| compound | space group | system | functional | remark | result | experimental value |
|---|---|---|---|---|---|---|
| CsCaBiBr6 | P-31c | - | PBEsol+D3(BJ) | doubtful: it includes the strain energy of another functional's geometry | formation energy -1.83 eV/atom | - |
| Ge2H2Cl4 | P2_1/c, no. 14 | - | r2SCAN+rVV10 | doubtful | hole mass (harmonic mean over directions) 2.382 m_e | - |
| alpha-oxygen (O) | - | initial symmetry C2/c | DD-RSH-CAM | - | computed band gap 11.25 eV | - |
| TiMoSnS6 | R3 | - | LDA | doubtful: the gap is so narrow that the bands may be crossed or inverted | computed band gap 0.12 eV | - |
| SiSb | R3m, no. 160 | - | HSE06 | - | computed smallest direct gap 1.544 eV | - |
| Y2S3 | Ia-3 | - | r2SCAN | - | hole mass (harmonic mean over directions) 0.860 m_e | - |
| Si | P42/mnm | - | SCC-DFTB (tight binding) | - | energy relative to the P43212 structure -127.6 meV/atom | - |
| B2SbAs | Cm, no. 8 | Cm ordering, 44% unlike pairs | WC | doubtful: it includes the strain energy of another functional's geometry | formation energy 0.23 eV/atom | - |
| Bi2AsSe2 | C2/m, no. 12 | 4 GPa | r2SCAN+D4 | - | computed band gap 0.00 eV | - |
| NiRuAl3 | I4mm | - | r2SCAN | - | density of states within about 0.4 eV of the Fermi level 0.277 states/eV per atom; energy relative to the Cmmm order -47.93 meV/atom | - |
| NaCoCl3 | Cmc2_1, no. 36 | - | HSE06+D3(BJ) | - | largest spin moment on one atom 2.653 μB | - |
| In5P4Sb | I-4m2 | -0.75% uniaxial strain along [001] | PBE0 | - | computed smallest direct gap 1.335 eV | - |
| Ti6RhPd | Pm-3, no. 200 | - | optB88-vdW | - | formation energy -0.40 eV/atom | - |
| Ni2AgAl3 | P3m1, no. 156 | - | r2SCAN+rVV10 | - | volume 13.7 Å³/atom | - |
| Pd2Si | P6_3/mmc, no. 194 | 10 GPa | LDA | - | computed band gap 0.00 eV | Pd2Si (P-62m) at ambient pressure: band gap = 0 eV (a metal, no gap) |
| MgZnO2 | Pmmn | - | RPA@r2SCAN | - | formation energy -2.35 eV/atom | - |
| V2MnIr9 | P4/mmm, no. 123 | - | r2SCAN | not the ground state | formation energy -0.45 eV/atom | - |
| Ti2Au4Cd3 | P-3m1, no. 164 | - | HSE06 | - | formation energy -0.20 eV/atom | - |
| Y3Sc2SiTe5 | C2/m, no. 12 | +1.6% (010) biaxial strain | LDA | - | density of states within about 0.4 eV of the Fermi level 0.333 states/eV per atom | - |
| Nb6MgPd3 | Amm2, no. 38 | - | PBEsol | without LO-TO splitting | highest zone-center phonon 316 cm-1 | - |
| HfRh5 | Cmmm, no. 65 | +3% equibiaxial strain in (100), other strain components zero | r2SCAN | doubtful | energy relative to the unstrained cell 40.47 meV/atom | - |
| Ba5Ga6 | P-6m2, no. 187 | cell parameters taken from Ba5Al6 | HSE06 | - | computed band gap 0.00 eV | - |
| A15 V3Ir | - | +1.2% (110) biaxial strain | PBEsol | doubtful | density of states within about 0.2 eV of the Fermi level 0.737 states/eV per atom | - |
| Ba6Zn2AgIn3 | Immm, no. 71 | - | PBEsol | - | volume 34.3 Å³/atom | - |
| cubic double perovskite Sr2CrNbO6 | - | ferromagnetic (001) sheets with alternating magnetization | PBEsol | - | largest spin moment on one atom 2.498 μB; energy relative to the ferromagnetic start -98.50 meV per Cr atom | - |
| Cs2Au2HfSe4 | C222, no. 21 | cell parameters taken from Cs2Ag2HfSe4 | LDA | - | electron effective mass 0.22 m_e | - |
| MgPd2Ga | Fm-3m | - | LDA | - | density of states within about 0.2 eV of the Fermi level 0.386 states/eV per atom; mean Fermi velocity 8.739 10⁵ m/s | - |
| NiIn | Cmmm, no. 65 | 9 GPa | HSE06 | - | computed band gap 0.00 eV | - |
| TiMoAs | P-62m, no. 189 | - | r2SCAN | - | formation energy -0.67 eV/atom | - |
| Ba2GeSe4 | P2_1/m, no. 11 | +1% (100) biaxial strain | r2SCAN | - | volume 31.8 Å³/atom | unstrained Ba2GeSe4 (P21/m): volume = 30.72 Å³/atom (diffraction) |
| AlNi6Ga | P4/mmm | - | PBEsol+DMFT | - | largest lasting moment of a d shell in the paramagnet 0.162 μB; largest instantaneous moment of a d shell 1.012 μB; mass enhancement of the quasiparticles 1.697 | - |
| H2InCl5 | P1, no. 1 | - | GAM | - | electron effective mass 0.78 m_e | - |